Calculated properties

Calculations on the gas-phase reaction HfCpCl3 + cyclo[NHSiH2NHSiH2] → Hf(cyclo[NSiH2NHSiH2])Cl3 + CpH (second reactant: a molecular model of a silazane ring of two Si; surface modeled: silicon nitride) with transition-state theory with Eckart tunneling on PW6B95-D3(BJ)//ωB97X-D3(BJ) (remark: not checked against measurements; a structure keeps a stray imaginary mode) yield a log10 of the rate constant in cm³ molecule⁻¹ s⁻¹ (100 °C, high-pressure limit) of -31.4, a log10 of the rate constant in cm³ molecule⁻¹ s⁻¹ (200 °C, high-pressure limit) of -28.2, a log10 of the rate constant in cm³ molecule⁻¹ s⁻¹ (300 °C, high-pressure limit) of -26.0 and a log10 of the rate constant in cm³ molecule⁻¹ s⁻¹ (400 °C, high-pressure limit) of -24.5.
Calculations on LuPt$_{2}$Si$_{2}$ in I4/mmm (structure optimized with r2SCAN) with LAK + Boltzmann transport with a constant mean free path (remark: not checked against measurements) yield a transverse orbital magnetoresistance Δρ/ρ (averaged over three axes, with field times mean free path at 100 T nm) of 0.88 %, a transverse orbital magnetoresistance Δρ/ρ (averaged over three axes, with field times mean free path at 1000 T nm) of 32 %, a longitudinal orbital magnetoresistance Δρ/ρ (averaged over three axes, with field times mean free path at 100 T nm) of 0.33 % and a longitudinal orbital magnetoresistance Δρ/ρ (averaged over three axes, with field times mean free path at 1000 T nm) of 11 %.
Calculations on a Zn atom (bonded to 5 O; 3.92 Å from the defect) at an O vacancy holding two H (charge 0; as two H on metals; the missing O was bonded to 3 In; nearest metals In at 2.0 Å, In at 2.2 Å, In at 2.5 Å, Zn at 2.6 Å and In at 3.6 Å) in a-InGaZnO (In:Ga:Zn = 3:1:1) with LAK on r2SCAN geometries (remark: such values missed their lab check; a learned potential made the glass) yield a quadrupole coupling C_Q of ⁶⁷Zn of 27.2 MHz.
Calculations on a Cl atom (in Cl2Ge; bonded to Ge, and to Si of the surface) of reacted GeCl4 (split into Cl3Ge (on Ni and Si) and Cl (on Si)) on bare NiSi(010), in the setting Pnma, whose b is the shortest axis (coverage 0.89 per nm²) with r2SCAN+rVV10 (remark: the thin slab distorts; the surface is metastable, as it has a lower form; other products may be lower) yield a bond length Cl-Ge of 2.60 Å, a bond length Cl-Si (to the surface) of 2.20 Å and a height above the adsorbate-free surface's top heavy atom of 2.2 Å.
With DFT-r2SCAN, we obtain for the C$_\text{Si}$–Zr$_\text{Si}$ pair in α-quartz SiO$_{2}$ (C1-symmetric defect with net charge 0) (remark: the structure may be metastable in r2SCAN) a mean distance from C to 3 O neighbours (for the defect's C) of 1.379 Å and a net spin moment of 0 μB.
With scalar-relativistic MP2, we obtain for an isolated H⁰–Cr⁰ atom pair (head-on approach along the lowest potential curve found, at the stated c.m. energy) (remark: not checked against measurements; less sure, as one determinant describes the pair poorly) a distance of closest approach (at 1000 eV) of 0.1474 Å and a distance of closest approach (at 3000 eV) of 0.0715 Å.
Calculations on the reaction [C5H4N]* + RuCp2 → C5H5* + [C5H4N]Ru(C5H5)* (RuCp2 = bis(cyclopentadienyl)ruthenium) at a full inhibitor layer of pyridine (bound by pyridine → C5H4N* + ½ H2; 4.5 per nm²) on bare TiN(100) (1.78 nm² cell, gas at 10 Pa) with transition-state theory on rev-vdW-DF2//r2SCAN+rVV10 (remark: not checked against measurements; from a constrained structure, not a true saddle; with estimated vibrations) yield a log10 of the rate constant of the reaction from the adsorbed state in s⁻¹ (250 °C) of -46.2.
With HSE06 on r2SCAN geometries, we obtain for Si-substituted InAs (F-43m, 3.7% Si occupancy on the As site, 6.6×10²⁰ cm⁻³) (periodic doping, neutral charge state, lattice vectors held at pristine r2SCAN+rVV10 values, SOC off) (remark: this method missed its lab check) a rise of the absorption edge of 0.379 eV, an optical effective mass of the holes of 0.453 m_e and a unscreened plasma energy of 1.42 eV.
Calculations on monoclinic (P21/c) HfO2 with Ce on 6.25% of the cation sites (clamped to the polar phase's (001) plane at +1% biaxial strain, in its own lowest orientation, one quasi-random Hf30Ce2O64 cell) with r2SCAN+rVV10 yield a mean Born effective charge of Ce of 5.46 e, a mean Born effective charge of Hf of 5.16 e and a mean Born effective charge of O of -2.59 e.
With RPBE//rev-vdW-DF2, we obtain for Mo(PhEt) adsorbed on Mo(110) (PhEt: ethylbenzene) (remark: the same calculation in rev-vdW-DF2 missed its lab check) a formation energy (against Mo(s), CH4(g) and H2(g)) of 8.78 eV.
Calculations on the gas-phase dissociation InMeI2⁺ → InMeI + I⁺ with ωB97M-V//ωB97X-D3(BJ) (remark: not checked against measurements) yield a dissociation energy at 0 K of 4.27 eV.
Calculations on SrPb in Cmcm (axis convention c < a < b) with DFT-PBEsol yield a lattice constant a of 5.031 Å, a lattice constant b of 12.192 Å and a lattice constant c of 4.615 Å. In experiments on SrPb (Cmcm), a = 5.018, b = 12.23, c = 4.648 Å (diffraction, on the paper's own axes).